Computed values

| formula | symmetry | case | theory | remark | valence band maximum below the vacuum level [eV] | experimental value |
|---|---|---|---|---|---|---|
| wurtzite GaAs | P63mc | (10-10) surface, 10.3 Å film | RPBE+D3 | - | 4.72 | GaAs (phase not stated): ionisation energy = 5.47 eV (photothreshold) |
| GaSe | P-6m2 | 2D sheet, 2L | LDA | - | 5.62 | GaSe (P-6m2): ionisation energy = 5.4 eV (ultraviolet photoemission in ultrahigh vacuum) |
| CdGeP₂ chalcopyrite(1 1 0) slab | - | 6.1 Å thick film | HSE06@PBE | - | 5.85 | - |
| diamond cubic Sn(1 1 0) slab | - | film thickness: 14.1 Å, termination: H | WC | - | 4.41 | - |
| ordered SnS₁.₇₅Se₀.₂₅ | Cm | 2D sheet, 1-layer slab | PBE+D3 | doubtful | 6.52 | - |
| 6H-CdI₂ | P-3m1 | 2D sheet, 1-layer slab | vdW-DF | - | 6.58 | - |
| alpha-MoO₃ | - | 2D sheet, 2L | LDA | - | 8.73 | MoO3 (Pnma): ionisation energy = 9.5 eV |
| Co₃CrS₄Br₄ | - | 2D sheet | r²SCAN | - | 6.17 | - |
| PtSn₂S₃Se₃ | - | 2D sheet | GGA-PBEsol | doubtful | 5.70 | - |
| InGaSe2 | Pm | sheet, 2 layers | PBE+D3(BJ) | - | 5.54 | - |
| ordered SnS₀.₅Se₀.₅(11-20) slab | R-3m | 4.1 Å thick film | optB86b-vdW | - | 4.96 | - |
| ordered K₀.₅Na₀.₅I(11-20) slab | R-3m | 7.1 Å thick film | LDA | - | 5.07 | - |
| Cu₂TeS₂Se₂ | Fmm2 | 2D sheet, 1-layer slab | PBE+D3(BJ) | doubtful | 5.23 | - |
| PtSnSSe₃ | - | 2D sheet | r²SCAN | doubtful | 5.89 | - |
| Sn₃S₂Te₂Se₂ | - | 2D sheet | GGA-PBEsol | doubtful | 5.74 | - |
| C | - | substitutional Si in a sheet, 1 in every 32 substituted | PBE+D4 | doubtful | 4.47 | - |
| SiO₂ | - | film, in (100) orientation,, ≈8-Å-thick layer | LDA | - | 8.68 | - |
| hexagonal La₂O₂S(11-20) slab | P-3m1 | 4.1 Å thick film | PBE+D3 | - | 4.53 | - |
| AgNaCl₂(1 1 0) slab | P4/mmm | 5.5 Å thick film | GGA-PBEsol | - | 5.37 | - |
| ordered W₀.₅Mo₀.₅O₃ | Amm2 | 2D sheet, 1-layer slab | LDA | doubtful | 8.94 | - |
| ZnHgSeTe(11-20) slab | R3m | 4.3 Å thick film | PBE+D3 | - | 5.37 | - |
| PbBr₂(1 0 0) slab | P4₂/mnm | 10.6 Å thick film | GGA-PBEsol | - | 6.50 | - |
| BAs | P-6m2 | 2D sheet, 4L | HSE06@PBE | doubtful | 5.20 | - |
| PbSrCl₄ | - | film, in (11-20) orientation,, parent-cubic {110} orientation, thickness of about 8 Å, with replacement of the outermost lead by germanium | GGA-PBE | - | 6.40 | - |